With PBEsol, we obtain for tetragonal LaRu$_{2}$Si$_{2}$ (I4/mmm) a volume of 17.4 Å³ per atom.
Calculations on TaAu3 (Fm-3m) with PW91 yield a volume of 17.6 Å³ per atom.
With PBE, we obtain for cubic WRu$_{2}$Al (Fm-3m) a volume of 14.4 Å³ per atom.
Experiment gives ZrB2 (P6/mmm) a volume of 10.18 Å³/atom (diffraction). Calculations on AlB2-type ZrB2 (P6/mmm) with PBEsol yield a volume of 10.1 Å³ per atom.
When unstrained Li2PdO2 (Immm) is measured, the volume is 10.41 Å³/atom (diffraction). With PBEsol, we obtain for orthorhombic Li$_{2}$PdO$_{2}$ (Immm) (uniaxially strained by -0.75% along [010]) a volume of 10.2 Å³ per atom.
Calculations on C15 CaIr2 (Fd-3m) with MS2 yield a volume of 17.6 Å³ per atom.
Experiment gives Sc3In (P63/mmc) a volume of 23.13 Å³/atom (diffraction). With r2SCAN, we obtain for Sc3In (Pm-3m) a volume of 23.2 Å³ per atom.
Experimentally, ScCuO2 (R-3m) at ambient pressure has a volume of 12.75 Å³/atom (diffraction). Calculations on delafossite ScCuO$_{2}$ (R-3m) (at 2.5 GPa) with PET-OMAD-S+D3(BJ) (machine-learned potential) yield a volume of 12.1 Å³ per atom.
As measured, unstrained Y2C (R-3m) has a volume of 22.71 Å³/atom (diffraction). Calculations on rhombohedral Y$_{2}$C (R-3m) (uniaxially strained by -1.5% along [0001]) with PET-OMat-S (machine-learned potential) yield a volume of 22.7 Å³ per atom.
With LDA, we obtain for ScInN2 (P3m1) (-3% biaxial strain in the (0001) plane) a volume of 14.2 Å³ per atom.
With r2SCAN, we obtain for trigonal Ga$_{2}$AlN$_{3}$ (P3m1) (ε$_{biax}$ = +1% in the (0001) plane) a volume of 11.3 Å³ per atom.
In experiments on V3Si (Pm-3n), the volume is 13.15 Å³/atom (diffraction). With PBE, we obtain for A15 V$_{3}$Si a volume of 13.1 Å³ per atom.
Calculations on hexagonal ordered Ti$_{0.75}$Zr$_{0.25}$N (P-6m2) with PBEsol yield a volume of 9.9 Å³ per atom.
When CdSe (P63mc) is measured, the volume is 28.05 Å³/atom (diffraction). With Stillinger-Weber (force field), we obtain for zinc-blende CdSe a volume of 27.7 Å³ per atom.
When LiAg (Pm-3m) is measured, the volume is 15.90 Å³/atom (diffraction). With MACE-MPA-0 (machine-learned potential), we obtain for tetragonal LiAg (P4/nmm) (2/2 superlattice) a volume of 17.1 Å³ per atom.
In the lab, PbSe (Fm-3m) at ambient pressure shows a volume of 28.71 Å³/atom (diffraction). With GFN1-xTB (tight binding), we obtain for rock-salt PbSe (Fm-3m) (at 4 GPa) a volume of 25.0 Å³ per atom.
With PBEsol, we obtain for Li2AlGaTe4 (I-4) a volume of 29.5 Å³ per atom.
When NaBr (Fm-3m) at ambient pressure is measured, the volume is 26.65 Å³/atom (305 K, diffraction). With PET-OMAD-S (machine-learned potential), we obtain for rock-salt NaBr (Fm-3m) (at 1.5 GPa) a volume of 24.5 Å³ per atom.
Experimentally, Rb (Im-3m) has a volume of 88.70 Å³/atom (90 K, diffraction). Calculations on body-centered cubic Rb with PET-MAD-S 1.6 (machine-learned potential) yield a volume of 93.7 Å³ per atom.
With PBEsol, we obtain for cubic CsIn (Fd-3m) a volume of 36.9 Å³ per atom.
With PBEsol, we obtain for cubic ordered AlSb$_{0.25}$P$_{0.75}$ (P-43m) a volume of 22.4 Å³ per atom.
Experiment gives LiGaSi (F-43m) a volume of 18.83 Å³/atom (diffraction). Calculations on LiGaSi (F-43m) with MACE-MPA-0+D3(BJ) (machine-learned potential) yield a volume of 16.1 Å³ per atom.
When PdCu (Pm-3m) is measured, the volume is 13.34 Å³/atom (diffraction). With LDA, we obtain for CsCl-type PdCu a volume of 12.6 Å³ per atom.
Measurements on unstrained Cu2O (Pn-3m) find a volume of 12.96 Å³/atom (diffraction). With PBE+D3(BJ), we obtain for cubic Cu$_{2}$O (Pn-3m) (uniaxially strained by +1.5% along [001]) a volume of 13.1 Å³ per atom.
When AgIn2 (I4/mcm) is measured, the volume is 22.17 Å³/atom (diffraction). With PBE, we obtain for φ-AgIn$_{2}$ a volume of 23.6 Å³ per atom.
In the lab, unstrained NaCl (Fm-3m) shows a volume of 22.42 Å³/atom (295 K, diffraction). Calculations on rock-salt NaCl (Fm-3m) (-0.8% uniaxial strain along [110]) with PET-OMat-S (machine-learned potential) yield a volume of 23.0 Å³ per atom.
Calculations on SiGe (P-6m2) (-1.2% biaxial strain in the (10-10) plane) with WC yield a volume of 21.0 Å³ per atom.
When NaI (Fm-3m) is measured, the volume is 33.90 Å³/atom (diffraction). Calculations on NaI (Fm-3m) with PBE yield a volume of 34.9 Å³ per atom.
With LDA, we obtain for trigonal Ga$_{2}$AlAs$_{3}$ (P3m1) a volume of 22.3 Å³ per atom.
With PBEsol, we obtain for trigonal ScInAlN$_{3}$ (P3m1) (uniaxially strained by +3% along [0001]) a volume of 10.9 Å³ per atom.
In experiments on unstrained KO3Br (R3m), the volume is 16.95 Å³/atom (diffraction). Calculations on rhombohedral KO$_{3}$Br (R3m) (ε$_{biax}$ = +2.4% in the (0001) plane) with SevenNet-0 (machine-learned potential) yield a volume of 18.9 Å³ per atom.
With SevenNet-0 (machine-learned potential), we obtain for GaAlN2 (P3m1) (-1% biaxial strain in the (11-20) plane) a volume of 11.0 Å³ per atom.